DFT results

crystal & space group & system & functional & volume [Å³/atom] & expt. \\
\hline
Co2NiSi6 & Cmmm & - & PBE & 13.0 & - \\
ordered GeS0.5Te0.5 & Cm & - & PBE & 25.1 & - \\
B2 SiRu & - & - & PET-OMAD-S (machine-learned potential) & 12.3 & - \\
Fe2CoPd & P4/mmm & (001) biaxial strain, ε = -2.4% & PET-OMat-S (machine-learned potential) & 12.5 & - \\
ordered PbGe0.25Sn0.75 & P2 & - & PET-OMat-S (machine-learned potential) & 38.3 & - \\
rock-salt sodium bromide & - & - & CHGNet 0.3.0+D3(BJ) (machine-learned potential) & 25.6 & volume 26.65 Å³/atom (305 K, diffraction) \\
MgCdZnO3 & P3m1 & (11-20) biaxial strain, ε = -2% & LDA & 10.2 & - \\
GeBiInTe4 & I-4m2 & P = 8 GPa & MACE-MPA-0 (machine-learned potential) & 28.5 & - \\
In3As2Sb & I-4m2 & - & PET-MAD-S 1.6 (machine-learned potential) & 30.5 & - \\
TiPtSi & Pnma & (010) biaxial strain, ε = +2% & PET-MAD-S 1.6 (machine-learned potential) & 15.1 & - \\
WCo2Cu & P3m1 & - & EAM (force field) & 13.2 & - \\
ordered Ge0.5Sn0.5O2 & Cmmm & - & PBEsol & 10.8 & - \\
Y3Al2BN6 & P3m1 & - & PBE & 13.8 & - \\
Na3BaLuSe4 & P-43m & +1.5% uniaxial strain along [001] & PBEsol & 32.7 & - \\
bronze-phase titania & - & (001) biaxial strain, ε = +0.8% & PET-OMat-S (machine-learned potential) & 12.3 & unstrained TiO2 (P42/mnm): volume 10.38 Å³/atom (diffraction) \\
Ca2P & R-3m & - & PBE+D3(BJ) & 32.8 & - \\